First-principles data

According to PBEsol, Sr2LaMn2O7 (I4mm, tetragonal) (spin polarization neglected) has an average volume per atom of 11.7 A^3/atom.
At the r²SCAN level, barium chromate (I41/a, tetragonal) (uniaxial [100] strain of -1.5%, laterally clamped) shows a ⟨d_NN⟩ of 1.837 Å, a minimum distance from Cr to its nearest neighbors of 1.654 Å and a distance from Cr to its farthest first-shell neighbor of 1.656 Å.
At the rev-vdW-DF2 level, CsPb2F5 (I4/mmm) (remark: without LO-TO splitting) shows a maximum zone-center phonon frequency (no LO-TO splitting) of 306 cm-1.
At the PBEsol0 level, C16H4Cl4N4 (P-1, triclinic) ((010) in-plane biaxial strain of +1%) shows a calculated bandgap of 2.91 eV.
At the AM05 level, monoclinic aluminum niobate (C2/m, monoclinic) (remark: doubtful) shows a harmonic mean of the directional hole effective masses of 3.024 m_e.
According to HSE06+D3, niobium oxide dichloride (C2/m, monoclinic) has a density ρ of 3.652 g/cm^3, a ⟨d_NN⟩ of 2.187 Å, an a of 13.30 Å, a b of 3.812 Å, a length of lattice vector c of 6.687 Å and a conventional unit cell angle β of 105.4 degrees.
According to MACE-MPA-0 (machine-learned potential), Sr9Cd4Bi9 (Pbam, orthorhombic) ((010) in-plane biaxial strain of +1%) has an energy relative to the unstrained structure of 1.204 meV atom⁻¹ and a direction-averaged in-plane stress σ_ip (positive for tension) of 0.528 GPa.
At the RPA@r2SCAN level, TiVSi (P4/nmm, tetragonal) shows a formation energy per atom of -0.63 eV/atom.
According to PBEsol, Mo4Co2NiAg (Pmm2, orthorhombic) (remark: without LO-TO splitting) has a maximum zone-center phonon frequency (no LO-TO splitting) of 270 cm-1.
At the r²SCAN level, BaGaO3 (Pm-3m, cubic) shows a formation energy per atom of -2.17 eV/atom.
At the PET-OMat-S (machine-learned potential) level, CaAu4Sn (F-43m) shows a shear modulus (VRH average) of 16.77 GPa, a modulus of elasticity (Hill average) of 47.07 GPa, a C11 of 94.65 GPa, a C12 of 74.98 GPa, a C44 of 23.96 GPa and an isotropic Poisson ratio (VRH) of 0.404.
According to TASK, C10H4F2O2S (Pnma, orthorhombic) (3 GPa) (remark: doubtful: the result may have an error that comes from the set-up or the analysis) has an effective mass of electrons of 3.20 m_e.
According to rev-vdW-DF2, Ga2TeS (P-3m1, trigonal) (uniaxial strain ∥ [1-100]: -1.6%) has an energy relative to the unstrained structure of 1.511 meV atom⁻¹ and a tension-positive uniaxial stress of -1.164 GPa.
According to SCC-DFTB+LJ (tight binding), C22H12S2 (P21, monoclinic) has a harmonic mean of the directional hole effective masses of 3.490 m_e.
According to r²SCAN, ZnGaSbS (R3m, rhombohedral) has an average volume per atom of 24.5 A^3/atom.
According to rVV10, C18H14O2Se2 (P-1) has an average volume per atom of 10.6 A^3/atom.
According to PBEsol, Cd3Mg2Te5 (R3m) (+2.4% biaxial strain in the (0001) plane, other dimensions held) has a harmonic mean of the directional hole effective masses of 0.237 m_e, an energy relative to the unstrained structure of 10.03 meV atom⁻¹ and a direction-averaged in-plane stress σ_ip (positive for tension) of 1.984 GPa.
At the PBEsol level, Hf6GeSi (Pm-3, cubic) shows a lowest q = 0 optical phonon frequency ν_opt (minus sign if imaginary) of 72.30 cm-1.
According to PET-MAD-S 1.6 (machine-learned potential), SnC9Si2 (P-4m2, tetragonal) (uniaxial [110] strain of +3.6%, laterally clamped) has an energy relative to the unstrained structure of 15.66 meV atom⁻¹ and a tension-positive uniaxial stress of 16.11 GPa.
According to r²SCAN, CuCo4 (I4/m) (remark: doubtful: it includes the strain energy of another functional's geometry) has a formation energy per atom of 0.07 eV/atom.
According to r²SCAN, ZrCo3Ge4 (Pm, monoclinic) has an average volume per atom of 14.5 A^3/atom.
According to r2SCAN-L, Ni2Zn (Immm) has a formation energy per atom of -0.12 eV/atom.
According to PBEsol, Au4CdHgBr8 (Amm2) (remark: doubtful: it relaxed to a cell whose proportions differ from the given one's by over 8%) has an index of refraction at 193 nm of 1.731, an imaginary refractive index (193 nm) of 1.211 and a long-wavelength refractive index n_∞ averaged over polarisation directions of 2.264.
At the r2SCAN+rVV10 level, Zr3Ni2Si3Ge (Cm, monoclinic) shows an average volume per atom of 15.5 A^3/atom.
At the PBEsol level, strontium peroxide (Pnma, orthorhombic) shows a distance from O to its farthest first-shell neighbor of 1.486 Å.
According to PBEsol, Co2Ni3Al3 (P4/mmm, tetragonal) (remark: without LO-TO splitting) has a maximum zone-center phonon frequency (no LO-TO splitting) of 353 cm-1.
According to SevenNet-l3i5 (machine-learned potential), Pb2TiBiSe6 (R-3, rhombohedral) ((0001) in-plane biaxial strain of -1%) has an energy relative to the unstrained structure of 0.609 meV atom⁻¹ and a direction-averaged in-plane stress σ_ip (positive for tension) of -0.349 GPa.
According to v2-sregTM, Zn2InPN4 (I-4, tetragonal) has an effective mass of electrons of 0.24 m_e.
According to MACE-MPA-0 (machine-learned potential), TaMoNi12Ga2 (I4/mmm, tetragonal) has a formation energy per atom of -0.28 eV/atom.
According to PBEsol, Sr4Pd2Au (R3m, rhombohedral) (R3m-type order, 50% pairs of dissimilar atoms) has an average volume per atom of 29.1 A^3/atom.
At the r²SCAN level, Ac2O3 (P-3m1) (-3% biaxial strain in the (0001) plane) shows an average volume per atom of 17.9 A^3/atom. Measurements on unstrained Ac2O3 (P-3m1) find a volume of 18.16 Å³/atom (diffraction).
At the LAK level, CoV (Pm-3m) (+1% uniaxial strain along [110]) shows a density of electronic states g(E) within roughly 0.2 eV on either side of the Fermi level of 0.348 states/eV per atom, a Fermi-surface average of v_F of 2.626 10⁵ m/s, a spin polarization near E_F of 75.90 %, a max. atomic spin moment m_s of 1.780 μ_B, an energy relative to the unstrained structure of 1.038 meV atom⁻¹ and a tension-positive uniaxial stress of 2.842 GPa.